DFT results

Compound & Symmetry & Case & Functional & Remark & Top optical phonon [cm⁻¹] & experimental value \\
\hline
CaZn$_{2}$PBi & Pmmm & - & PET-MAD-S 1.6 (machine-learned potential) & without LO-TO splitting & 291 & - \\
W$_{3}$Re & Immm & uniaxial [001] strain of +1.5% & EAM (force field) & without LO-TO splitting & 250 & - \\
PtCo3GeSi3 & R3 & - & PET-OMat-S (machine-learned potential) & without LO-TO splitting & 380 & - \\
Pt$_{6}$SiGe$_{2}$ & P$\bar{6}$ & - & PET-OMat-S (machine-learned potential) & without LO-TO splitting & 350 & - \\
ThRu$_{2}$Ge$_{2}$ & I4/mmm & uniaxial [110] strain of -0.8% & PET-OMat-S (machine-learned potential) & without LO-TO splitting & 282 & - \\
ordered InCl$_{0.5}$Br$_{0.5}$ & R$\bar{3}$m & - & DFT-PBEsol & without LO-TO splitting & 120 & - \\
HgSnSeTe & P4/mmm & - & PET-MAD-S 1.6 (machine-learned potential) & without LO-TO splitting & 113 & - \\
PbTiO$_{2}$S & P4mm & P = 10 GPa & DFT-PBE & without LO-TO splitting & 465 & - \\
Sr$_{2}$NbPbO$_{6}$ & P4/mmm & - & MACE-MPA-0 (machine-learned potential) & without LO-TO splitting & 620 & - \\
InScZnO$_{4}$ & R3m & - & MACE-MPA-0+D3(BJ) (machine-learned potential) & without LO-TO splitting & 585 & - \\
Hf3SiO8 & P-4m2 & - & DFT-PBEsol & without LO-TO splitting & 749 & - \\
TiN & - & (001) in-plane biaxial strain of +1.5%, no out-of-plane cell relaxation & DFT-PBEsol & without LO-TO splitting & 531 & - \\
Sb$_{2}$Te$_{3}$ & R$\bar{3}$m & - & PET-MAD-S 1.6+D3(BJ) (machine-learned potential) & without LO-TO splitting & 180 & highest zone-centre phonon 165.3 cm⁻¹ (rhombohedral layered tetradymite type, single crystal, 300 K, Raman spectroscopy) \\
Ba$_{4}$Cu$_{2}$P$_{3}$Cl$_{3}$ & C2/m & - & SevenNet-l3i5 (machine-learned potential) & doubtful: it relaxed to a cell whose proportions differ from the given one's by over 8%; without LO-TO splitting & 498 & - \\
SnSi$_{11}$ & P$\bar{4}$m2 & +3% biaxial strain parallel to (001) & GFN1-xTB (tight binding) & without LO-TO splitting & 434 & - \\
ordered In$_{0.5}$Al$_{0.5}$Sb & I$\bar{4}$2d & (001) in-plane biaxial strain of +3%, no out-of-plane cell relaxation & DFT-PBEsol & without LO-TO splitting & 283 & - \\